{"compound": "Ga6Ir2CeLa", "space_group": "Amm2", "system": "+2% isotropic strain within the (001) plane", "method": "HISS", "density of states within about 0.2 eV of the Fermi level [states/eV per atom]": 0.498, "energy relative to the unstrained cell [meV/atom]": 4.915, "mean in-plane stress, positive in tension [GPa]": 2.039}
{"compound": "InZnZrHf", "space_group": "I4/mmm", "system": "at 10 GPa", "method": "rMS-RPBEl", "calculated band gap [eV]": 0.00}
{"compound": "In6ZrMg", "space_group": "P4/mmm", "method": "LDA", "volume [Å³/atom]": 21.8}
{"compound": "Zn3HgS3Te", "space_group": "R3m", "system": "+1.6% [1-100] uniaxial strain", "method": "r2SCAN+D4", "volume [Å³/atom]": 22.8}
{"compound": "BaCaSe2", "space_group": "P63/mmc", "method": "LDA", "calculated band gap [eV]": 1.65}
{"compound": "Fr2Ga2Sb2O", "space_group": "C2/m", "method": "PET-MAD-S 1.6 (machine-learned potential)", "shear modulus (Hill average) [GPa]": 15.70, "Young's modulus (Hill average) [GPa]": 39.67, "Poisson's ratio (Hill average)": 0.263, "longitudinal speed of sound in a polycrystal [km/s]": 2.801, "transverse speed of sound in a polycrystal [km/s]": 1.588, "elastic Debye temperature [K]": 165.2}
{"compound": "ZnCdSe2", "space_group": "R3m", "system": "+2% (0001) biaxial strain, out-of-plane dimension fixed", "method": "DD-RSH-CAM", "calculated band gap [eV]": 1.85, "observed": "unstrained ZnCdSe2 (alloy, F-43m): band gap 2.1 eV (experimental value quoted from Adachi's 2009 compilation)"}
{"compound": "Ti2Mg", "space_group": "Cmcm", "system": "on the lattice of Ti2In", "method": "PET-MAD-S 1.6 (machine-learned potential)", "lowest optical phonon at the zone centre (negative if imaginary) [cm⁻¹]": 69.73}
{"compound": "Al2Os2YB", "space_group": "P4/mmm", "method": "r2SCAN", "lowest optical phonon at the zone centre (negative if imaginary) [cm⁻¹]": 69.03}
{"compound": "Y4CNS2", "space_group": "P2/m", "method": "PBEsol", "elastic Debye temperature [K]": 506.7}
{"compound": "ZnCaPH", "space_group": "R-3m", "method": "r2SCAN", "mean electron effective mass [m_e]": 0.43}
{"compound": "CdPt3", "space_group": "Pm-3m", "method": "HSE06", "remark": "doubtful", "mean Fermi velocity [10⁵ m/s]": 4.990}
{"compound": "Al2SSe2", "space_group": "I41md", "method": "rev-vdW-DF2", "formation energy [eV/atom]": -0.93}
{"compound": "Zn5AgNi", "space_group": "P4/mmm", "method": "PBEsol", "remark": "without LO-TO splitting", "highest zone-center phonon frequency [cm-1]": 259}
{"compound": "HfIrPtAu", "space_group": "Pmmm", "method": "optB88-vdW", "lowest optical phonon at the zone centre (negative if imaginary) [cm⁻¹]": 93.26}
{"compound": "GaTiB", "space_group": "P-6m2", "method": "MACE-MPA-0 (machine-learned potential)", "lowest optical phonon at the zone centre (negative if imaginary) [cm⁻¹]": 141.1}